crystal, symmetry, system, experiment, theory, remark, result
La8P3NS3, "R-3m, no. 166", -, -, optB88-vdW, -, calculated band gap 0.00 eV
MoMn3Te8, "R-3m, no. 166", -, -, rev-vdW-DF2, -, volume 25.6 Å³/atom
Sc5Ag4Cd, P4/mmm, -, -, HSEsol, -, volume 19.9 Å³/atom
Ca2Ga2O5, "Ima2, no. 46", uniaxial strain ε = -2.4% along [010], -, PET-OMAD-S (machine-learned potential), -, "energy relative to the unstrained cell 3.738 meV/atom; uniaxial stress, positive in tension -4.055 GPa"
CoNiAs, "F-43m, no. 216", -, -, DFT (PBEsol), -, energy of formation -0.22 eV/atom
BaMg2Si2O7, "C2/c, no. 15", uniaxial strain ε = -1% along [100], "BaMg2Si2O7 (C2/c): a = 7.246, b = 12.714, c = 13.748 Å (on the paper's own axes)", r2SCAN meta-GGA, -, lattice constant a 7.171 Å; lattice constant b 12.69 Å; lattice constant c 13.81 Å; density 3.741 g/cm³; mean distance to the nearest neighbour 1.771 Å; shortest distance from Mg to its first shell of neighbours 1.949 Å
Ba2In7Sn, "P-4m2, no. 115", uniaxial strain ε = -1% along [110], -, BLYP, doubtful, density of states within about 0.2 eV of the Fermi level 0.290 states/eV per atom
Ag4CdHgBr8, "Amm2, no. 38", -, -, ωB97X, -, calculated band gap 6.91 eV
W2S3Se, Cm, +2.4% biaxial strain in the (100) plane, -, SevenNet-0+D3(BJ) (machine-learned potential), -, volume 18.7 Å³/atom
BaAg2MnO4, "I222, no. 23", -, -, MS1, doubtful: it includes the strain energy of another functional's geometry, energy of formation -1.37 eV/atom
AgZnNbO4, I-4, +0.75% biaxial strain in the (001) plane, -, DFT-LDA, -, mean electron mass 0.64 m_e
Cs2KRbSe6, "Cm, no. 8", -, -, r2SCAN meta-GGA, -, bulk modulus 15 GPa
Fe2PtPd, "Pmmm, no. 47", -, -, DFT (PBEsol), doubtful, magnetocrystalline anisotropy (positive for an easy axis) -0.050 meV/atom; magnetocrystalline anisotropy per volume (positive for an easy axis) -0.602 MJ/m³
ZrPt6Ag, P4/mmm, +1.2% biaxial strain in the (001) plane, -, r2SCAN meta-GGA, -, lattice constant a 4.047 Å; lattice constant c 7.878 Å; density 17.62 g/cm³; mean distance to the nearest neighbour 2.819 Å; shortest distance from Pt to its first shell of neighbours 2.813 Å; longest distance from Pt to its first shell of neighbours 2.862 Å
Ge2SiC, "R3m, no. 160", -, -, r2SCAN meta-GGA, -, volume 16.2 Å³/atom
Sr4Zn, "I4/mmm, no. 139", -, -, r2SCAN meta-GGA, -, lattice constant a 4.044 Å; lattice constant c 27.30 Å; density 3.093 g/cm³; mean distance to the nearest neighbour 3.659 Å; shortest distance from Zn to its first shell of neighbours 3.402 Å; longest distance from Zn to its first shell of neighbours 3.402 Å